DFT results

ScInAl2N4 (P3m1, no. 156), neutral Vac_{In} center, 32-atom cell, chemical potentials of the pure elements / PBEsol / defect formation enthalpy ΔHf: 6.05 eV
ScAu4 (I4/m) / AM05 / theoretical VBM–CBM gap: 0.00 eV
MgYPd, (001) thin film, approximately 13 Å thick, indexed in the unit cell of the ordered structure / SOGGA / DOS within ~0.2 eV of EF: 0.797 states/eV per atom
Sb6S4Se2Te3 (Cm, no. 8), isolated sheet, 2-layer slab / HSE12s / average electron effective mass: 0.14 m0
AgSnBi (F-43m, no. 216), Mg_{Ag} center, on 1 of 8 sublattice sites / r2SCAN / a-axis lattice constant: 6.927 Å / mean distance between the dopant and its 8 nearest neighbours: 3.045 Å / change in average atomic volume: 0.996 %
Ag2ZnIn2S5 (Cm), (010) surface, 6.0 Å film / HSE06 / ionization energy: 5.46 eV
CoAgRu (P2/m, no. 10) / r2SCAN / a-axis lattice constant: 4.882 Å / lattice parameter b: 2.674 Å / unit-cell parameter c: 6.546 Å / ρ_calc: 10.42 g/cm³ / average distance from each atom to its closest neighbor: 2.601 Å / average bond length from Ru to its 11 closest atoms: 2.723 Å
HfNb2TiO8 (C2, no. 5), neutral Vac_{Nb} center, 36-atom supercell / r2SCAN / mean outward NN displacement Δr around the defect: 0.235 Å / max. displacement of host atoms: 0.488 Å
ReOCl4 (I4, no. 79), neutral Vac_{Cl} center, 30-atom supercell / r2SCAN+rVV10 (remark: doubtful) / largest local magnetic moment (spin contribution): 0.692 μB
Ti2Au3(1 0 0) surface (P4/nmm, no. 129), 10.1 Å thin film / PBEsol / E_surf: 2.06 J/m2
Ta2Mo3S5Se5 (P1, no. 1), Sb_{Mo} center (next to 4 S and 2 Se), on 1 of 6 sublattice sites / SevenNet-0 (machine-learned potential) (remark: doubtful: it includes the strain energy of another functional's geometry) / energy of substitution: 2.86 eV
Y2Pt2Bi(1 0 0) surface (P4/mbm, no. 127), 15.8 Å thin film / LDA / work function φ: 3.65 eV
Mg2In9Ga (P4/mmm, no. 123), Sn_{In} center (site 1 of 4), with 11.1% tin / LDA / DOS within ~0.4 eV of EF: 0.506 states/eV per atom
PtSeTe (P21/m), (001) surface, 13.6 Å film / LDA / work function φ: 5.06 eV
TiNi2Cu (P4/mmm), neutral Ti-on-Ni antisite, 32-atom cell / r2SCAN+rVV10 / DOS within ~0.4 eV of EF: 0.519 states/eV per atom / spin polarization around the Fermi energy: 12.35 % / total spin magnetic moment of the cell: 3.321 μB / largest local magnetic moment (spin contribution): 1.038 μB
AuSn (P4/mmm, no. 123) / r2SCAN / a-axis lattice constant: 3.569 Å / unit-cell parameter c: 3.430 Å / ρ_calc: 12.00 g/cm³ / average distance from each atom to its closest neighbor: 3.051 Å / minimum nearest-neighbour distance: 3.051 Å [lab value: AuSn (δ, NiAs type, P63/mmc): density = 11.74 g/cm³]
orthorhombic lanthanum gallium oxide, Cd_{Ga} center, on 1 of 8 sublattice sites / PBEsol / energy of substitution: 4.41 eV
Ni3GeSi2(0 0 1) surface (P21/m, no. 11), 7.9 Å thin film / rev-vdW-DF2 / DOS within ~0.2 eV of EF: 0.474 states/eV per atom
La5Sn2O12 (C2/m, no. 12), neutral Vac_{Sn} center, 38-atom supercell / LDA / DOS within ~0.4 eV of EF: 0.824 states/eV per atom
MgRuAs (P4/nmm, no. 129), neutral Vac_{Mg} center, 24-atom supercell / HISS / DOS within ~0.4 eV of EF: 0.319 states/eV per atom
MnFe4Ni (Amm2), (010) surface, 4.2 Å film / PBEsol (remark: doubtful) / total magnetic moment per atom: 2.11 μ_B/atom
Ca4Sn3GeN8 (R-3m), neutral N vacancy (next to 3 Ca and 3 Sn), 32-atom cell / r2SCAN+D3(BJ) / theoretical maximum bandgap in the neighbourhood of the Fermi energy: 0.884 eV / theoretical HOMO-LUMO gap: 0.000 eV
Tl2HgGeTe4(1 0 0) surface (I-42m, no. 121), 8.3 Å thin film / HSE06 / ionization energy: 5.61 eV
Ba5Ta3NbO15 (P3m1, no. 156) / MACE-MPA-0 (machine-learned potential) / formation energy: -3.13 eV/atom
Mn2B (dimanganese boride) (I4/mcm, no. 140), Co_{Mn} center, on 1 of 16 sublattice sites / PBEsol / energy of substitution: 0.56 eV
PtSi2 (Fm-3m, no. 225) / PBEsol / atomic volume: 15.9 Å^3/atom
ScIn2CrO6 (R3, no. 146) / PBEsol+DMFT / long-time d-shell moment in the paramagnet (maximum over sites): 2.935 μB / max. d-shell μ_inst: 3.065 μB
Sr2ZnTeO6 (C2/m), Cl substituting for O (5-fold site), 1 in 24 / LMBJ / theoretical maximum bandgap in the neighbourhood of the Fermi energy: 2.703 eV / theoretical HOMO-LUMO gap: 0.000 eV [lab value: undoped Sr2ZnTeO6 (C2/m): band gap = 4.14 eV (powder, 298 K, diffuse reflectance)]
YHfB4 (P-3m1), Zr substituting for Hf, 1 in 9 / r2SCAN+SOC / DOS within ~0.4 eV of EF: 0.215 states/eV per atom
Ba2CuO3 (Immm), Ru substituting for Cu, 1 in 5 / BEEF-vdW / DOS within ~0.4 eV of EF: 0.171 states/eV per atom / spin polarization around the Fermi energy: -21.13 % / total spin magnetic moment of the cell: 2.935 μB / largest local magnetic moment (spin contribution): 2.049 μB
SrCaMnSe3 (Cmcm, no. 63), neutral Vac_{Mn} center, 36-atom cell, chemical potentials of the pure elements / r2SCAN (remark: not the ground state) / defect formation enthalpy ΔHf: 2.97 eV
CsLuTe2 (R-3m), neutral Cs vacancy, 28-atom cell, from the pure elements / r2SCAN (remark: doubtful) / defect formation enthalpy ΔHf: 2.56 eV